Computed values

crystal & symmetry & system & functional & remark & result & experiment \\
\hline
AlNOZn & Pmc2₁ & arsenic replacing oxygen, site fraction 1/8 & AM05 & doubtful: the moment doesn't fit the electron count, so bands are partly filled on this k-mesh & calculated maximum bandgap in the neighbourhood of the Fermi energy 0.758 eV; calculated energy separation between the highest filled and lowest empty states 0.000 eV & - \\
Cu₂GeO₄ & C2/c & gold replacing copper, site fraction 1/8 & SCAN+rVV10 & doubtful: the moment doesn't fit the electron count, so bands are partly filled on this k-mesh & calculated maximum bandgap in the neighbourhood of the Fermi energy 0.905 eV; calculated energy separation between the highest filled and lowest empty states 0.000 eV & - \\
copper niobate (CuNb₂O₆) & P1̄ & silver replacing copper, site fraction 1/4 & HISS & not the ground state; doubtful & calculated maximum bandgap in the neighbourhood of the Fermi energy 3.115 eV & CuNb2O6 (phase not stated): band gap 1.9 eV (powder, p-type, solution combustion synthesis, calcined at 600 C) \\
rubidium lithium molybdate (RbLiMoO₄) & Cc & - & DD-PBE0 & - & calculated maximum bandgap in the neighbourhood of the Fermi energy 8.295 eV; calculated energy separation between the highest filled and lowest empty states 8.295 eV & - \\
lanthanum vanadate (LaVO₄) & P2₁/c & - & hybrid DFT (HSE06) & - & calculated maximum bandgap in the neighbourhood of the Fermi energy 5.270 eV; calculated energy separation between the highest filled and lowest empty states 5.270 eV & band gap 3.5 eV (monoclinic monazite, powder) \\
Gd2SiO5 & P21/c & - & HISS & - & calculated maximum bandgap in the neighbourhood of the Fermi energy 7.176 eV; calculated energy separation between the highest filled and lowest empty states 7.176 eV; largest atomic spin magnetic moment 6.876 μB & band gap 5.95 eV (monoclinic, single crystal) \\
Pb₆SSeTe₄ & P1 & - & sX-LDA & - & calculated maximum bandgap in the neighbourhood of the Fermi energy 0.884 eV; calculated energy separation between the highest filled and lowest empty states 0.884 eV & - \\
silicon carbide (SiC) & Amm2 & neutral missing carbon atom (next to 4 Si), simulation box of 48 atoms & AM05 & - & calculated maximum bandgap in the neighbourhood of the Fermi energy 0.254 eV; calculated energy separation between the highest filled and lowest empty states 0.254 eV & undoped SiC (4H, P63mc): band gap 3.23 eV (300 K) \\